Calculated properties

compound	symmetry	system	functional	remark	result	measured
Li2PbGeS3Se	Cm	(010) surface, 13.8 Å film	EV93	-	IP 4.84 eV	-
Al2 Ti5 Zn1	C2/m, #12	-	DFT (LDA)	-	density of states N(E) averaged over approximately E<sub>F</sub> ± 0.4 eV 1.000 states/eV per atom	-
YCuSb2	P4/nmm	(100) surface, 6.4 Å film	DFT-r2SCAN	-	computed band-gap energy 0.00 eV	-
Nb1 O8 Sc2 Ta1	P2, #3	-	DFT-PBEsol	-	unit cell dimension a 4.808 Å; unit-cell parameter b 5.673 Å; lattice constant c 5.090 Å; calculated density 5.883 g/cc; average nearest-neighbor distance 1.948 Å; β angle of the conventional unit cell 91.31 deg	-
Al2 Ge1 Mg1 O6 (100)	C2/c, #15	7.9 Å film	DFT-r2SCAN	-	IP 7.68 eV	-
Pd8 Te1 (110)	I4/mmm, #139	11.7 Å film	PET-MAD-S 1.6 (machine-learned potential)	-	surface energy per unit area 1.67 J/m^2	-
Al8 Mo3	C2/m, #12	vanadium-on-Mo substitution (11-fold site), 1 in 9	DFT-PBEsol	-	ΔE<sub>sub</sub> 0.62 eV	-
rhombohedral perovskite lanthanum aluminate	-	-	RS-DDH	-	computed largest energy gap near the Fermi level 5.882 eV; computed E<sub>LUMO</sub> − E<sub>HOMO</sub> 5.882 eV	band gap 5.5 eV (rhombohedral perovskite, single crystal, 300 K, VUV optical absorption)
O11 Sr1 Ta4	P6<sub>3</sub>22, #182	Y-on-Ta substitution (Y<sub>Ta</sub>) (site 1 of 2), 1 in 8	DFT-HSE06	-	computed largest energy gap near the Fermi level 3.418 eV; computed E<sub>LUMO</sub> − E<sub>HOMO</sub> 1.703 eV; net magnetic moment of the simulation cell (spin only) 2 μ_B; largest local spin magnetic moment μ<sub>spin</sub> 0.750 μ_B	-
MgYRh2Si2	C2/m	-	DFT-HSE06	-	computed band-gap energy 0.00 eV	-
Ga1 In1 Li2 S4	I-4, #82	-	DFT-PBEsol	-	ε(0) 8.0	-
Pb1 Sn1 Te2	Amm2, #38	Ga-on-Sn substitution (Ga<sub>Sn</sub>), 1 in 6	r²SCAN+rVV10	-	ΔE<sub>sub</sub> 0.63 eV	-
Ge1 Si4 Sn1	P3m1, #156	-	DFT-r2SCAN	-	ΔE<sub>f</sub> 0.10 eV/atom	-
Ag2 Al2 S3 Te1	C2, #5	As-on-S substitution (As<sub>S</sub>) (site 1 of 2), 1 in 12	DFT-r2SCAN	doubtful	net magnetic moment of the simulation cell (spin only) 0.333 μ_B; largest local spin magnetic moment μ<sub>spin</sub> 0.089 μ_B	-
Mo1 O6 Sr2 Ti1	P4/mmm, #123	-	DFT-PBEsol	-	volume 12.1 Å³/atom	-
Ge2 Na2 S6 Zn1	Cc, #9	Hg-on-Na substitution (Hg<sub>Na</sub>) (6-fold site), 1 in 8	DFT-r2SCAN	-	unit cell dimension a 7.370 Å; unit-cell parameter b 12.35 Å; lattice constant c 11.59 Å; ⟨d⟩ from the doped site to its 6 NNs 3.110 Å; relative change in mean atomic volume 0.839 %	-